Calculated properties

At the SevenNet-0 (machine-learned potential) level, Pb2HfTiO6 (space group R3m, no. 160) shows a lowest Γ-point phonon frequency excluding acoustic modes (imaginary reported as negative) of -62.22 cm-1. According to SevenNet-l3i5 (machine-learned potential), CoFe (space group P-6m2, no. 187) (-1.5% biaxial strain in the (0001) plane, other dimensions held) (remark: without LO-TO splitting) has an ω_max(Γ) of 327 cm-1. At the SevenNet-0 (machine-learned potential) level, cubic SrVO3 (space group Pm-3m, no. 221) (+1.2% biaxial strain in the (110) plane) shows a V/N of 12.1 Å³ per atom. In experiments on unstrained SrVO3 (Pm-3m), the volume is 11.32 Å³/atom (diffraction). According to PBE, MgBi2SnO6 (space group Cm, no. 8) has a theoretical density of 7.544 g/cm³, a mean NN distance of 2.049 Å, an a-axis lattice constant of 6.024 Å, a cell parameter along the b axis of 5.820 Å, a c-axis length of 8.255 Å and a β (conventional cell) of 92.27 degrees. According to PBE, Cu3TaAs2I2 (space group Cmm2, no. 35) (at 1.5 GPa) has a V/N of 24.8 Å³ per atom. At the PET-OMat-S (machine-learned potential) level, Ag3Al5 (space group Amm2) (+2.25% uniaxial strain along [001]) shows a V/N of 16.9 Å³ per atom. According to PBEsol, MnFeNi2 (space group Pmmm) has a density of states within about 0.4 eV of the Fermi energy of 0.963 states/eV per atom and a maximum spin magnetic moment on a single atom of 2.843 Bohr magnetons. At the PBE level, Ru2Co2Cu3Al7 (space group P4mm, no. 99) (at 12 GPa) shows a ΔV/V of -6.601 %. According to PBE, La2Y2Sc2O9 (space group P3m1, no. 156) has a V/N of 13.9 Å³ per atom. At the PBEsol level, HfNbN2 (space group P-6m2, no. 187) shows an E_f of -1.46 eV/atom. At the r2SCAN level, Sc2GeTiO7 (space group Cm, no. 8) shows a V/N of 12.9 Å³ per atom. At the PBE level, aluminium tantalate (space group Cmmm, no. 65) (+2% biaxial strain in the (100) plane) (remark: without LO-TO splitting) shows an ω_max(Γ) of 803 cm-1. At the revPBE+D3(BJ) level, anatase-type stannic oxide (space group I4_1/amd, no. 141) (+2.4% biaxial strain in the (001) plane, other dimensions held) shows an electron band mass of 0.22 m0. Measurements on unstrained SnO2 (P42/mnm) find an electron mass of 0.3 m_e (density-of-states). According to SevenNet-0 (machine-learned potential), CdZnAl4O8 (space group Cm, no. 8) (+2.25% shear strain between [010] and [100]) has a strain energy of 0.499 meV atom⁻¹ and a stress in shear of 0.684 GPa. According to PBEsol, yttrium niobate (space group P-1, no. 2) has a V/N of 12.2 Å³ per atom. Experimentally, YNbO4 (C2/c) has a volume of 12.36 Å³/atom (diffraction). At the PBEsol level, HfMoN2 (space group P-6m2, no. 187) shows a density of states within about 0.2 eV of the Fermi energy of 0.269 states/eV per atom and an average Fermi velocity of 2.437 10⁵ m/s. According to PBE, MgCdGe2O6 (space group R3) has a hole conductivity effective mass (directional harmonic mean) of 2.360 m0. According to r²SCAN+rVV10, TiS2 (space group P-3m1) has a V/N of 19.3 Å³ per atom. When TiS2 (P-3m1) is measured, the volume is 19.14 Å³/atom (diffraction). At the PBEsol level, fluorite-type platinum dialuminide (-1% biaxial strain in the (001) plane) (remark: without LO-TO splitting) shows an ω_max(Γ) of 310 cm-1. According to PBE, Cu2InGaO4 (space group P-3m1, no. 164) (+2.4% biaxial strain in the (10-10) plane) has a lowest Γ-point phonon frequency excluding acoustic modes (imaginary reported as negative) of 48.82 cm-1. According to SCAN, MnFeCoPd (space group P4mm, no. 99) has a theoretical E_gap of 0.00 eV. According to PBEsol, TaNbS8 (space group P422, no. 89) (+2.4% shear strain between [100] and [001]) has a density of states within about 0.2 eV of the Fermi energy of 0.246 states/eV per atom, a strain energy of 1.377 meV atom⁻¹ and a stress in shear of 1.014 GPa. At the PBE+D3(BJ) level, copper monoselenide (space group P4/nmm, no. 129) (-0.75% uniaxial strain along [100]) shows a c-axis length of 5.250 Å, a theoretical density of 6.587 g/cm³, a mean NN distance of 2.425 Å, a min. Se–1NN distance of 2.425 Å, a longest Se–X distance (X = first-shell neighbor) of 2.425 Å and an average strain perpendicular to the loading direction of 0.248 %. In the lab, unstrained CuSe (klockmannite, P63/mmc) shows a density of 6.122 g/cm³ (298 K, X-ray density). According to HSEsol, SrTiO3 (space group Amm2) (on the lattice of BaTiO3) has a theoretical E_gap of 3.75 eV. Experimentally, unstrained SrTiO3 (cubic perovskite, Pm-3m) has a band gap of 3.2 eV. At the r2SCAN level, Al3As2Sb (space group Cm, no. 8) (+3% biaxial strain in the (001) plane, other dimensions held) shows a mean NN distance of 2.535 Å, a min. Sb–1NN distance of 2.674 Å and a longest Sb–X distance (X = first-shell neighbor) of 2.697 Å. At the SevenNet-l3i5 (machine-learned potential) level, GaAlO3 (space group R3c, no. 161) (-2% uniaxial strain along [0001]) shows a V/N of 9.3 Å³ per atom. According to MACE-MPA-0 (machine-learned potential), TaNb4C5 (space group R-3m, no. 166) (at 12 GPa) has a V/N of 11.0 Å³ per atom. At the LDA level, W2SSe2Te (space group P3m1, no. 156) (P3m1 order with 17% unlike pairs) (remark: doubtful: it includes the strain energy of another functional's geometry) shows an E_f of -0.55 eV/atom. At the GFN1-xTB (tight binding) level, Ti4HfCN4 (space group R3m, no. 160) (-0.75% biaxial strain in the (0001) plane) shows a V/N of 9.4 Å³ per atom. At the PBEsol level, CeFeCoGe2 (space group I-4m2, no. 119) (-1% biaxial strain in the (001) plane) shows a V/N of 15.6 Å³ per atom. According to MACE-MPA-0 (machine-learned potential), Pt6ZnIn (space group P4/mmm) has a V/N of 15.9 Å³ per atom. At the WC level, NiAs-type chromium monotelluride (space group P6_3/mmc, no. 194) (remark: doubtful: it includes the strain energy of another functional's geometry) shows an E_f of -0.02 eV/atom.